compound	space group	case	theory	remark	result	expt.
ordered RuSi0.25Ge0.75	Pm, No. 6	under 6 GPa	GGA-PBEsol	-	average DOS within approximately ±0.2 eV of the Fermi level 0.688 states/eV per atom	-
VHf2S6	-	freestanding sheet	GGA-PBEsol	-	work function 5.96 eV	-
BaSrZrSnO6	F-43m	-	r²SCAN	-	ΔHf -3.04 eV per atom	-
ordered GeS0.5Se0.5	R-3m, No. 166	under 2 GPa	GW (G0W0 from PBE)	doubtful: the gap is so narrow that the bands may be crossed or inverted	calculated VBM–CBM gap 0.05 eV	GeS0.5Se0.5 (alloy, Pnma) at ambient pressure: band gap 1.38 eV (polarised absorption and photoreflectance)
Cu2Cd2N	P4/mmm, No. 123	under 3 GPa	AM05	-	mean atomic volume 14.4 Å^3/atom	-
Sc3AlN4	P-6m2	-	GGA-PBE	-	mean atomic volume 12.8 Å^3/atom	-
Ba2LaAg5S6	C2/m, No. 12	-	GGA-PBEsol	-	ΔHf -1.09 eV per atom	-
NaLiAl2O4	C2/m	-	revPBE	doubtful: it includes the strain energy of another functional's geometry	ΔHf -2.42 eV per atom	-
ZrSi5N8	R-3m, No. 166	-	r²SCAN	-	calculated VBM–CBM gap 2.16 eV	-
Bi5SbTe6	P3m1, No. 156	-	PET-MAD-S 1.6+D3(BJ) (machine-learned potential)	-	mean atomic volume 34.3 Å^3/atom	-
BaPbSr2Hf4O12	I4/mmm	-0.5% biaxial strain in the (001) plane	GGA-PBE	-	ΔE vs. the undeformed cell 0.975 meV atom⁻¹; ⟨σ∥⟩ (tension positive) -1.914 GPa	-
Na2AuAgZn2	P-6m2	-	SevenNet-l3i5 (machine-learned potential)	doubtful: it relaxed to a cell whose proportions differ from the given one's by over 8%	second-order elastic constant C44 10.98 GPa; VRH Poisson's ratio 0.364; polycrystalline P-wave velocity 2.674 km s⁻¹; S-wave velocity of the polycrystalline material 1.235 km s⁻¹; Debye temperature from elastic wave velocities 154.3 K	-
Cu2CoCrO4	C2/m, No. 12	-	PBE+U	-	a 21.02 angstrom; unit-cell edge length b 2.911 angstrom; lattice parameter c 5.489 angstrom; angle between the a and c axes of the conventional cell 99.40 degrees	-
VAsI	P-6m2, No. 187	-	rev-vdW-DF2	-	magnetic moment per atom 0.67 Bohr magnetons per atom	-
MnCr2CoGe2	P3m1, No. 156	-	vdW-DF-cx	not the ground state	magnetic moment per atom 0.70 Bohr magnetons per atom	-
AlBN2	P3m1	-1.2% biaxial strain in the (0001) plane	WC	-	mean atomic volume 8.1 Å^3/atom	-
Mn3FePd3Ni	Imm2, No. 44	+1.5% [100] uniaxial strain	GGA-PBEsol	not the ground state	longest Mn bond length in the first coordination shell 2.800 angstrom; average Poisson strain -0.490 %	-
ordered Sn0.5Ge0.5C4	R3m, No. 160	-	SevenNet-0 (machine-learned potential)	-	Voigt–Reuss–Hill shear modulus 148.2 GPa; Young's modulus E in the Hill approximation 374.8 GPa; second-order elastic constant C11 526.9 GPa; second-order elastic constant C12 87.23 GPa; second-order elastic constant C13 144.7 GPa; second-order elastic constant C33 591.9 GPa	-
PdNiSi	P-62m, No. 189	-	PET-OMat-S (machine-learned potential)	-	mean atomic volume 12.7 Å^3/atom	-
α-cristobalite GeO2	P41212	+1% uniaxial strain along [110], other dimensions held	PBE0@PBE	-	calculated lowest direct bandgap 6.071 eV	unstrained GeO2 (rutile, P42/mnm): band gap 4.68 eV
ScInO3	P63/mmc, No. 194	under biaxial strain of +3% in the (10-10) plane, other dimensions fixed	CHGNet 0.3.0 (machine-learned potential)	-	ΔE vs. the undeformed cell 22.41 meV atom⁻¹; ⟨σ∥⟩ (tension positive) 8.207 GPa	-
Ni2ZnGe	Fm-3m, No. 225	under 6 GPa	GGA-PBEsol	without LO-TO splitting	highest phonon wavenumber at q = 0 (without LO–TO splitting) 237 cm-1	-
BeHgZn2Te4	Pm, No. 6	under biaxial strain of +4.5% in the (001) plane, other dimensions fixed	GGA-PBEsol	-	calculated lowest direct bandgap 0.527 eV	-
LiNaTa2O6	P4/mmm, No. 123	-	GGA-PBEsol	-	mean atomic volume 12.3 Å^3/atom	-